Simulation summary

As measured, ZrTiO4 (alloy, Pbcn) has a formation enthalpy of -2024 kJ/mol (298.15 K, oxide-melt solution calorimetry). We ran GGA-PBEsol on zirconium titanate (P2₁, No. 4) (remark: doubtful: it includes the strain energy of another functional's geometry) and found that its formation energy is -3.32 eV/atom.
When the (010) Zn₂SSe surface (Cm, No. 8) (9.7 Å film) is calculated with GGA-PBEsol, the mean distance to the closest neighbouring atom is 2.317 Å, the distance between the top and bottom atomic planes of the slab is 8.238 Å and the smallest interatomic separation is 2.236 Å.
When WMoTe4 (Pmn21) is calculated with PBE+D3(BJ), the formation energy is -0.16 eV/atom.
When Zn4SSeTe2 (P3m1) is calculated with r2SCAN meta-GGA, the a-axis lattice constant is 4.119 Å and the c-axis length is 13.50 Å.
When a neutral Ag-on-Te antisite in AgInSTe (R3m, No. 160) (28-atom cell, from the pure elements) is calculated with MACE-MPA-0 (machine-learned potential), the E_f is 0.89 eV.
We ran r2SCAN meta-GGA on the (100) Ga₃PAs₂ surface (Imm2, No. 44) (3.9 Å film) and found that its γ_surf is 0.61 J/m2.
We ran DFT-LDA on the (112̄0) TlVC₂ surface (R3m, No. 160) (3.5 Å film) and found that its γ_surf is 1.60 J/m2.
When hcp copper is calculated with DFT-LDA, the DOS within ~0.2 eV of E_F is 0.335 states/eV per atom and the Fermi velocity averaged over the Fermi surface is 9.536 10⁵ m/s.
When a 2D form of lanthanum oxyiodide (P4/nmm, No. 129) (2 layers) is calculated with vdW-DF-cx, the conduction band minimum below the vacuum level is 3.23 eV.
When the neutral N vacancy in LiSr₂CoN₂ (P4₂/mnm, No. 136) (24-atom cell, from the pure elements) is calculated with DFT-LDA (remark: doubtful: it includes the strain energy of another functional's geometry), the E_f is 3.98 eV.
When the (111) surface of diamond-cubic Ge (Fd-3m) (13.3 Å film, hydrogen-capped) is calculated with r2SCAN meta-GGA (remark: doubtful: it includes the strain energy of another functional's geometry), the excess energy per unit surface area vs. the bulk and free H₂ molecules is 0.291 J/m2.
When the (001) surface of Ti2MoSi6 (C222) (13.0 Å film) is calculated with GGA-PBE, the γ_surf is 1.94 J/m2.
We ran GGA-PBEsol on an O-on-N substitution (next to 3 Al and 1 In) in InAlN₂ (P3m1, No. 156) (1 in 18) and found that its a-axis lattice constant is 3.310 Å, its c-axis length is 5.483 Å, its avg. dopant–NN distance (4 neighbors) is 2.113 Å and its lattice volume change on a per-atom basis is 0.789 %.
When a (11-20) film of TaC (about 11 Å thick, with Si for the outermost C) is calculated with r2SCAN+SOC, the calculated energy band gap is 0.00 eV.
When the neutral O vacancy (site 1 of 4) in Ti₂GeSiO₈ (C2, No. 5) (24-atom cell) is calculated with HSEsol, the calculated maximum gap around the Fermi energy is 4.645 eV and the calculated gap between the highest occupied and lowest unoccupied levels is 4.645 eV.
When a (001) film of RbF (about 11 Å thick) is calculated with HSE06 hybrid DFT, the conduction band minimum below the vacuum level is 0.81 eV.
When bulk SnSe2 (CdI2 type (C6), P-3m1) is measured, the smallest direct gap is 1.62 eV (direct transition, optical absorption). We ran PBE+D3 on a 2D form of CdI2-type tin diselenide (4 layers) and found that its calculated minimum direct band gap is 0.881 eV.
When a neutral H interstitial in Ti3Pt (Pm-3n) (32-atom cell, Ti-rich) is calculated with PET-MAD-S 1.6 (machine-learned potential), the E_f is -0.49 eV.
We ran PBE+D3(BJ) on the (100) surface of SrGa4 (I4/mmm) (6.6 Å film) (remark: doubtful) and found that its DOS within ~0.2 eV of E_F is 0.563 states/eV per atom.
When the (100) Mg₅SSe₃Te surface (Imm2, No. 44) (8.6 Å film) is calculated with AM05, the E_vac − E_VBM is 5.33 eV.
When ZnTe (zincblende, F-43m) is measured, the electron affinity is 3.53 eV. We ran RPBE+D3(BJ) on the (110) surface of ZnTe (F-43m) (4.4 Å film) and found that its conduction band minimum below the vacuum level is 2.92 eV.
Experimentally, bulk GaN (zincblende, F-43m) has a band gap of 3.3 eV (0 K, direct). When the (110) surface of zinc-blende GaN (F-43m) (11.3 Å film) is calculated with PBE0@PBE, the calculated minimum direct band gap is 3.292 eV.
We ran r2SCAN meta-GGA on the (10-11) surface of GeSb2Se2Te2 (R-3m) (7.1 Å film) and found that its DOS within ~0.2 eV of E_F is 0.358 states/eV per atom.
When the neutral H vacancy (next to 2 Cs and 4 Rb) in CsRb₃H₄ (Pm3̄m, No. 221) (32-atom cell, from the pure elements) is calculated with PBE+D3(BJ) (remark: doubtful: it includes the strain energy of another functional's geometry), the E_f is 1.46 eV.